DFT (PBEsol) gives Bi1 Cs1 F6 K2 (R3) an electron effective mass of 1.18 m_e.
DFT (r2SCAN) predicts that lead(IV) sulfide (PbS2) (I4/mcm) (+3.6% axial strain along [100] at fixed cross-section) has a computed band gap of 0.26 eV.
DFT (PBEsol) predicts that Cu2SiS2Te (Imm2) (at 8 GPa) (remark: without LO-TO splitting) has a highest zone-center phonon of 561 cm-1.
WC predicts that Al5 Mo1 (Amm2) has a density of states within about 0.2 eV of the Fermi level of 0.464 states/eV per atom.
DFT (PBEsol) predicts that Be1 Hg1 S2 (Cm) (+1.5% (001) biaxial strain, out-of-plane dimension fixed) has a lowest optical phonon at the zone centre (negative if imaginary) of 26.16 cm⁻¹.
DFT (r2SCAN) predicts that Mg2Sn2SSe3 (Pmm2) has a hole mass (harmonic mean over directions) of 0.279 m_e.
DFT (PBEsol) gives Cu1 Ga2 In1 La1 (I-4m2) a lowest optical phonon at the zone centre (negative if imaginary) of 55.88 cm⁻¹, a resistivity from phonons at 300 K (in the basal plane) of 18.20 μΩ cm, a resistivity from phonons at 300 K (along c) of 24.37 μΩ cm, an electron-phonon coupling constant λ of 0.311 and an electrons' mean free path at 300 K of 11.27 nm.
DFT (PBEsol) predicts that Ge6 Ta2 W1 (C222) has a formation energy of -0.20 eV/atom.
MACE-MPA-0 (machine-learned potential) predicts that Ag1 Hf2 Ti1 (P4/mmm) has a lowest optical phonon at the zone centre (negative if imaginary) of 79.37 cm⁻¹.
MACE-MPA-0 (machine-learned potential) gives B2 Nb4 S1 Sn1 (P-6m2) a volume of 15.1 Å³/atom.
DFT (PBEsol) gives Br4 Cu1 Sr1 (I4/mcm) (remark: doubtful) a shear modulus (Hill average) of 4.00 GPa, a Young's modulus (Hill average) of 11.52 GPa, an elastic constant C11 of 46.87 GPa, an elastic constant C12 of 24.74 GPa, an elastic constant C13 of 26.18 GPa and an elastic constant C33 of 47.97 GPa.
DFT (r2SCAN) gives Au1 Br3 Rb4 (Cmmm) (remark: doubtful) an electron effective mass of 0.85 m_e.
DFT (LDA) predicts that Ag3Zn2 (C2/m) has a density of states within about 0.4 eV of the Fermi level of 0.254 states/eV per atom.
optPBE-vdW predicts that Al1 As4 Ga3 Mg4 O4 (P1) has a hole mass (harmonic mean over directions) of 2.714 m_e and an energy of mixing from MgGaAsO and MgAlAsO in the Pca21 structure of 0.388 meV/atom.
DFT (PBEsol) gives LuSc2F9 (R-3) a transverse speed of sound in a polycrystal of 2.825 km/s and an elastic Debye temperature of 403.4 K.
DFT (LDA) predicts that Pt2 S5 Se1 V1 (P3m1) (remark: doubtful: it includes the strain energy of another functional's geometry) has a formation energy of -0.60 eV/atom.
LAK predicts that Nb1 Si2 W1 (P4mm) has a volume of 15.1 Å³/atom.
hybrid DFT (HSE06) predicts that Cs4 Li2 Na2 Se3 Te1 (Fmm2) (3 GPa) has a computed band gap of 3.20 eV.
DFT (PBEsol) predicts that Cs2 F6 Rb1 Sb1 (Fm-3m) has a volume of 22.6 Å³/atom.
hybrid DFT (HSE06) predicts that Al2 As1 Sb1 (P4/mmm) (-1.2% uniaxial strain parallel to [110]) (remark: without LO-TO splitting) has a highest zone-center phonon of 282 cm-1.
DFT (PBEsol) predicts that B1 Mg2 Pd2 Pt4 (I4/mmm) has a volume of 14.4 Å³/atom.
DFT (r2SCAN) predicts that MgCd3STe3 (Pm) has a hole mass (harmonic mean over directions) of 0.318 m_e and a highest zone-centre vibration of the computed cell of 307.5 cm⁻¹.
DFT (r2SCAN) gives Ba1 Nb1 O6 Ta1 (Cm) an electron effective mass of 1.32 m_e.
DFT (PBEsol) gives O4 W1 Y1 (Cmmm) ((001) biaxial strain, ε = -2%) a volume of 12.5 Å³/atom.
PBEsol+SOC gives Co3 Si1 (Fm-3m) a magnetic moment of 0.93 μB/atom.
GAM predicts that In2Al2NSb3 (P-4m2) has a density of states within about 0.2 eV of the Fermi level of 0.159 states/eV per atom.
vdW-DF3-opt2 gives B3 V1 (R-3m) a density of states within about 0.2 eV of the Fermi level of 0.305 states/eV per atom.
RS-DDH gives Sc2S3 (C2/m) a computed band gap of 1.96 eV. Measurements on Sc2S3 (Fddd) find a band gap of 2.53 eV (powder, diffuse reflection spectroscopy).
DFT (r2SCAN) gives In2SSe2 (Cm) a formation energy of -0.69 eV/atom.
rMS-RPBEl predicts that Pb3 Se2 Sn1 Te2 (Fmm2) has a volume of 32.6 Å³/atom.
MEAM (force field) gives Pt3Cu2 (R-3m) (at 4 GPa) (remark: without LO-TO splitting) a highest zone-center phonon of 183 cm-1.
hybrid DFT (HSE06) predicts that Ag2 Ba1 Ge3 (P6/mmm) (remark: doubtful) has a density of states within about 0.2 eV of the Fermi level of 0.276 states/eV per atom.